{"compound": "Ba2LaTaO6", "space_group": "C2/m", "system": "(010) slab, 9.1 Å film", "method": "DFT (PBEsol)", "mean distance to the closest neighbouring atom [Å]": 2.141, "slab thickness between the outermost nuclei [Å]": 8.487, "shortest interatomic contact [Å]": 1.864}
{"compound": "BiSbSe2I2", "space_group": "Pmc21", "method": "r2SCAN+rVV10", "electron band mass [m0]": 0.29}
{"compound": "TiCoCu2", "space_group": "Pmmm", "system": "(110) surface, 4.3 Å film", "method": "DFT (PBE)", "remark": "doubtful", "net spin moment [μB/atom]": 0.0}
{"compound": "ordered LiZnAs0.25P0.75", "space_group": "P-43m", "method": "DFT-LDA", "remark": "doubtful", "low-frequency dielectric constant": 15}
{"compound": "titanium(IV) sulfide", "space_group": "Pca21", "system": "(010) slab, 11.8 Å film", "method": "r2SCAN meta-GGA", "E_vac − E_VBM [eV]": 6.0}
{"compound": "CdZn2O3", "space_group": "P3m1", "system": "neutral O vacancy (next to 3 Cd and 1 Zn), 24-atom cell", "method": "PBE0@PBE", "computed largest spacing between adjacent energy levels near the Fermi level [eV]": 2.378, "computed energy of the lowest unoccupied state relative to the highest occupied state [eV]": 2.378}
{"compound": "NaCd3", "space_group": "Fm-3m", "system": "neutral cadmium vacancy (next to 8 Cd), 32-atom cell, Cd-rich", "method": "DFT (PBE)", "defect formation energy [eV]": 0.9}
{"compound": "IrCo2Ni3Al6", "space_group": "I4/mmm", "system": "neutral aluminum on the nickel site (14-fold site), 24-atom cell", "method": "RPBE", "remark": "doubtful", "total spin magnetic moment of the cell [μ_B]": 2.24, "highest spin moment of any atom [μ_B]": 0.495}
{"compound": "GaBSb2", "space_group": "R3m", "system": "germanium substituting for antimony (next to 1 B and 3 Ga), 25% Ge", "method": "DFT (PBE)", "density of electronic states g(E) within roughly 0.4 eV on either side of the Fermi level [states/eV per atom]": 0.182}
{"compound": "MgBC", "space_group": "P-6m2", "system": "(11-20) slab, 5.7 Å film", "method": "PBE+D3(BJ)", "density of electronic states g(E) within roughly 0.2 eV on either side of the Fermi level [states/eV per atom]": 0.270}
{"compound": "In2SbBi", "system": "(11-20) film, about 7 Å thick ({110} on the underlying cubic axes)", "method": "HSE06 hybrid DFT", "conduction band minimum below the vacuum level [eV]": 4.0}
{"compound": "ordered W0.5Mo0.5O3", "space_group": "P4cc", "method": "DFT-LDA", "computed largest spacing between adjacent energy levels near the Fermi level [eV]": 0.823, "computed energy of the lowest unoccupied state relative to the highest occupied state [eV]": 0.823}
{"compound": "SrNi2Ge2", "space_group": "I4/mmm", "system": "(100) slab, 6.3 Å film", "method": "PET-MAD-S 1.6 (machine-learned potential)", "surface energy per unit area [J m-2]": 1.1}
{"compound": "NiPO3", "space_group": "C2/m", "system": "ultrathin sheet, 1 layer", "method": "DFT-LDA", "remark": "not the ground state", "conduction band minimum below the vacuum level [eV]": 6.9}
{"compound": "rock-salt lead(II) telluride", "space_group": "Fm-3m", "system": "aluminum substituting for lead, 1 in 16", "method": "HSE06 hybrid DFT", "computed largest spacing between adjacent energy levels near the Fermi level [eV]": 0.238, "computed energy of the lowest unoccupied state relative to the highest occupied state [eV]": 0.000, "total spin magnetic moment of the cell [μ_B]": 1, "highest spin moment of any atom [μ_B]": 0.129, "experimental value": "undoped PbTe (rock salt, Fm-3m): band gap = 0.19 eV (4 K, earlier experiment)"}
{"compound": "Hf2ZrS4Te2", "space_group": "C2/m", "system": "ultrathin sheet, 2 layers", "method": "optB88-vdW", "electron band mass [m0]": 0.46}